Simulation summary

TaNbCN (0 1 0) surface (space group Cm), 4.5 Å thick film by MACE-MPA-0 (machine-learned potential) -> surface energy 2.41 J/m²
Ga2AlN3 (space group Imm2), (010) surface, 14.3 Å film by MACE-MPA-0 (machine-learned potential) -> surface energy 1.59 J/m²
Ge3SiO8 (space group Immm) by HSE06@PBE -> calculated maximum gap around the Fermi energy 3.747 eV, calculated energy gap between occupied and unoccupied states 3.747 eV
Fe2VN3 (11-20) surface (space group P3m1), 4.5 Å thick film by PBEsol (remark: doubtful) -> magnetization M 0.20 Bohr magnetons per atom
YInN2 (space group I41/amd), (001) surface, 9.3 Å film by WC -> valence band maximum below the vacuum level 3.62 eV
HfZr2N3 (1 1 0) surface (space group I4/mmm), 4.6 Å thick film by PBE -> near-Fermi-level density of states (DOS, window half-width ≈ 0.2 eV) 0.473 states/eV per atom
LiPd (space group P-6m2) by PBE -> near-Fermi-level density of states (DOS, window half-width ≈ 0.2 eV) 0.321 states/eV per atom, average Fermi velocity 7.498 10⁵ m/s
In6GaSb7 (space group R3m) by r²SCAN (remark: doubtful) -> near-Fermi-level density of states (DOS, window half-width ≈ 0.4 eV) 0.033 states/eV per atom
Pb2SSe (space group Pmn21), (100) surface, 6.4 Å film by LDA -> valence band maximum below the vacuum level 4.72 eV
HfTi2N3 (10-10) surface (space group P-3m1), 5.4 Å thick film by PBE -> avg. NN distance rNN 1.958 angstrom, extent of the slab's atomic coordinates along the surface normal 4.178 angstrom, shortest nearest-neighbor distance 1.917 angstrom
anatase titanium dioxide (space group I4_1/amd) by PET-MAD-S 1.6 (machine-learned potential) -> V/N 11.3 Å³ per atom [expt.: volume 11.36 Å³/atom (diffraction)]
beta-tin nitride, neutral interstitial Li (Li_i), in the nitrogen-rich limit, using a cell of 28 atoms by r²SCAN (remark: doubtful: it includes the strain energy of another functional's geometry) -> formation enthalpy -0.83 eV
delta′-dititanium nitride (space group I4_1/amd) by LDA -> near-Fermi-level density of states (DOS, window half-width ≈ 0.4 eV) 0.496 states/eV per atom
HfZrS4 (space group C2/m), atomically thin sheet, 2 monolayers by PBE+D3(BJ) -> cleavage energy 0.42 J/m²
Ga3N2As (1 0 0) surface (space group I-4m2), 5.3 Å thick film by PBE+D3(BJ) (remark: doubtful: it includes the strain energy of another functional's geometry) -> surface energy 1.17 J/m²
Li3Fe3TeO8 (space group R-3m), O-site P (PO) (6-fold site), with 6.25% phosphorus by PBEsol -> unit-cell parameter a 6.052 angstrom, cell parameter along the c axis 15.10 angstrom, avg. dopant–NN distance (6 neighbors) 2.336 angstrom, relative variation of the volume per atom 3.341 %
Ga2AsBi (space group P-4m2), neutral As-on-Bi antisite, 32-atom cell, from the pure elements by PBEsol+D3(BJ) (remark: doubtful: it includes the strain energy of another functional's geometry) -> formation enthalpy -0.50 eV
MgZnCd3In3 (space group P1) by PBEsol -> mean interatomic distance between zinc and its 12 nearest neighbouring atoms 3.113 angstrom
InAlGa2 (space group Pmmm) by PBE -> unit-cell parameter a 3.055 angstrom, lattice constant b 3.998 angstrom, cell parameter along the c axis 6.711 angstrom, mass per unit volume 5.697 g cm⁻³, avg. NN distance rNN 2.944 angstrom, mean interatomic distance between aluminum and its 11 nearest neighbouring atoms 2.975 angstrom
HfTiC2 (10-10) surface (space group R-3m), 4.6 Å thick film by PBEsol -> WF 3.94 eV
PtAsBr (space group P3m1), atomically thin sheet, 2 monolayers by PBE+D3(BJ) -> cleavage energy 0.47 J/m²
L10 NiFe (1 1 0) surface, 7.1 Å thick film by vdW-DF2 -> magnetization M 1.72 Bohr magnetons per atom
L11 NiCu (10-10) surface, 4.3 Å thick film by r²SCAN -> WF 4.84 eV
MgSn5O6 (space group Pmm2), sheet, 1 layer by HSE06@PBE (remark: doubtful) -> valence band maximum below the vacuum level 5.65 eV
Ca2N (space group R-3m), (11-20) surface, 5.3 Å film by PBEsol -> avg. NN distance rNN 2.229 angstrom, extent of the slab's atomic coordinates along the surface normal 3.472 angstrom, shortest nearest-neighbor distance 2.176 angstrom
Mo3InSe3 (0001) surface (space group P6_3/m), 11.2 Å thick film by PBE -> WF 4.51 eV
Sn2Si4C5Ge (space group Pm) by r²SCAN -> unit-cell parameter a 4.599 angstrom, lattice constant b 3.183 angstrom, cell parameter along the c axis 10.85 angstrom
CoNiSi (1 0 0) surface (space group Pmn2_1), 7.4 Å thick film by PBE -> WF 4.89 eV
In (space group R-3m), (10-11) surface, 8.6 Å film by RPBE (remark: doubtful) -> near-Fermi-level density of states (DOS, window half-width ≈ 0.2 eV) 0.504 states/eV per atom
Ti3CN2 (space group Immm) by PBE -> near-Fermi-level density of states (DOS, window half-width ≈ 0.2 eV) 0.366 states/eV per atom
Ag2Ni3Sn2 (0 1 0) surface (space group Cm), 8.0 Å thick film by r2SCAN+rVV10 -> WF 4.58 eV
Li2VAlO4, (100) film, about 10 Å thick (on the ordered crystal's own axes), with Co for the outermost V by r²SCAN -> maximum local spin moment 2.381 μ_B